Computed values

We ran r2SCAN+D4 on Ge5Te6 [R-3m] and found that its heat of formation is -0.03 eV/atom.
We ran vdW-DF-cx on monoclinic Hg8In [C2/m] and found that its heat of formation is -0.01 eV/atom.
We ran r2SCAN+rVV10 on NaCl-type thorium monoantimonide and found that its heat of formation is -1.09 eV/atom.
We ran r2SCAN on Zr8C3N2 [C2/m] and found that its heat of formation is -1.14 eV/atom.
When tetragonal YAu2Si2 [I4/mmm] is calculated with r2SCAN, the heat of formation is -0.60 eV/atom.
We ran r2SCAN on tetragonal BaLaCuO2(BO3) [P4bm] and found that its heat of formation is -2.73 eV/atom.
We ran PBEsol on Zr6FeBi2 [P-62m] and found that its heat of formation is -0.38 eV/atom.
We ran r2SCAN on La2Pt [R-3m] and found that its heat of formation is -0.85 eV/atom.
When tetragonal Cu2MgSnTe4 [I-42m] is calculated with r2SCAN+rVV10, the heat of formation is -0.36 eV/atom.
When rhombohedral AlS (aluminium monosulfide) [R3m] is calculated with r2SCAN, the heat of formation is -1.02 eV/atom.
We ran r2SCAN on monoclinic Ag2Ga2TeS3 [C2] and found that its heat of formation is -0.54 eV/atom.
We ran r2SCAN+U+rVV10 on monoclinic Ca2V3O8 [C2/m] and found that its heat of formation is -2.84 eV/atom.
When hexagonal BaCuBi [P6_3/mmc] is calculated with r2SCAN, the heat of formation is -0.68 eV/atom.
We ran r2SCAN on hexagonal UGa2 [P6/mmm] and found that its heat of formation is -0.39 eV/atom. In the lab, it shows a formation enthalpy of -121 kJ/mol (give or take 0.062, at 298 K, by liquid gallium solution calorimetry).
We ran r2SCAN on Mn10Ge3Si3 [P-62m] and found that its heat of formation is -0.27 eV/atom.
We ran r2SCAN+rVV10 on monoclinic HgPdP2O7 [C2/c] and found that its heat of formation is -1.71 eV/atom.
We ran r2SCAN+rVV10 on YAB (YAl3(BO3)4) [R32] and found that its heat of formation is -3.13 eV/atom.
When Ag2ZnSnTe3S [Cm] is calculated with HSE06+D3, the heat of formation is -0.26 eV/atom.
We ran r2SCAN+rVV10 on tetragonal Hf2Pd [I4/mmm] and found that its heat of formation is -0.53 eV/atom.
We ran HSEsol on orthorhombic In5As3S3 [Pmm2] and found that its heat of formation is -0.46 eV/atom.
When tetragonal MnFe2Co4Ge [I4/mmm] is calculated with r2SCAN, the heat of formation is -0.24 eV/atom.
When monoclinic Cu2HgGeTeSe3 [Cm] is calculated with HSE06, the heat of formation is -0.32 eV/atom.
When monoclinic Sc6SbS5 [C2/m] is calculated with r2SCAN, the heat of formation is -1.89 eV/atom.
We ran r2SCAN on tetragonal Ba2ZnN2 [I4/mmm] and found that its heat of formation is -0.61 eV/atom.
When tetragonal Ag2AlBSe4 [I-4] is calculated with r2SCAN, the heat of formation is -0.42 eV/atom.
When Ac2O3 [P-3m1] is calculated with r2SCAN, the heat of formation is -3.60 eV/atom.
We ran r2SCAN+rVV10 on monoclinic GeNbTe6 [Pm] and found that its heat of formation is -0.14 eV/atom.
We ran r2SCAN on orthorhombic nickel monogermanide and found that its heat of formation is -0.26 eV/atom.
We ran r2SCAN+rVV10 on tetragonal CaSn4Te5 [I4/mmm] and found that its heat of formation is -0.60 eV/atom.
We ran r2SCAN+rVV10 on rhombohedral ordered SrSe0.5S0.5 [R-3m] and found that its heat of formation is -2.43 eV/atom.
We ran r2SCAN on orthorhombic zinc silicon nitride and found that its heat of formation is -0.97 eV/atom.
We ran r2SCAN on monoclinic Hf3Zr2N4 [C2/m] and found that its heat of formation is -1.73 eV/atom.